Computed values

cubic Zr2MoAu (#225), in the Ti2MoAu lattice by HSE06 => lowest ω_opt(Γ) (< 0 if imaginary) 181.4 1/cm
monoclinic InGaBi2S2 (#8) by r2SCAN+D3(BJ) => atomic volume 29 Å3/atom
CaTiSb2 (R3m) by HSE12 => atomic volume 26 Å3/atom
trigonal AgCuAl (#164), in the PtCuAl lattice by r2SCAN+SOC => density of states within about 0.2 eV of the Fermi energy 0.204 states/eV per atom
Mg2Sn2P3As (C2), +0.75% biaxial strain in the (001) plane by PET-MAD-S 1.6 (machine-learned potential) => lowest ω_opt(Γ) (< 0 if imaginary) 82.54 1/cm
3R-MoSe2 (R3m) by DD-RSH-CAM => calculated band gap 1.3 eV [measured: MoSe2 (3-layer polytype, R3m): optical gap 1.4 eV (nanostructure, 2 layers, 4 K, photoluminescence)]
tetragonal Mg3Y2Hf (#123) by MACE-MPA-0 (machine-learned potential) => E_form 0.0 eV/atom
Mg3Zr2 (R-3m), +3% biaxial strain in the (0001) plane by LDA (VWN) => calculated band gap 0.0 eV
tetragonal La6InAgZn4 (#139), ε_[001] = -1.2%, uniaxial by HSE06 => density of states within about 0.4 eV of the Fermi energy 0.807 states/eV per atom
LuNbS4 (C2/c) by SevenNet-0 (machine-learned potential) => lowest ω_opt(Γ) (< 0 if imaginary) 58.14 1/cm
La2YTi (Pmmm) by PBEsol => density of states within about 0.2 eV of the Fermi energy 1.394 states/eV per atom, mean Fermi velocity ⟨vF⟩ 2.893 10⁵ m/s, Hill shear modulus 21.15 GPa, Hill-averaged Young's modulus 53.89 GPa, direction-averaged Drude plasma frequency 4.154 eV, ħω_p,ab 4.480 eV
tetragonal AuTi2As3 (#115) by OFR2 => density of states within about 0.2 eV of the Fermi energy 0.516 states/eV per atom
rhombohedral In2Ga3P2Sb3 (#160) by PET-OMAD-S (machine-learned potential) => lowest ω_opt(Γ) (< 0 if imaginary) 28.29 1/cm, directionally averaged lattice thermal conductivity κL at 300 K 6.745 W/(m·K), κ_lat ⊥ c at 300 K 7.939 W/(m·K), c-axis phonon thermal conductivity κph at T = 300 K 4.358 W/(m·K), orientation-averaged phonon thermal conductivity at 300 K for isotopically pure material 6.804 W/(m·K)
CeC2 (I4/mmm) by HISS => density of states within about 0.2 eV of the Fermi energy 0.492 states/eV per atom, mean Fermi velocity ⟨vF⟩ 4.776 10⁵ m/s
rhombohedral SrBiSbSnO6 (#146) by r2SCAN => E_form -1.8 eV/atom
tetragonal BaCdAsH (#129) by HSE06 => calculated min. direct gap 1.482 eV, directional harmonic mean hole mass ⟨1/mh*⟩⁻¹ 0.459 mₑ, Hill shear modulus 24.95 GPa, Hill-averaged Young's modulus 61.51 GPa, c11 96.69 GPa, c12 16.50 GPa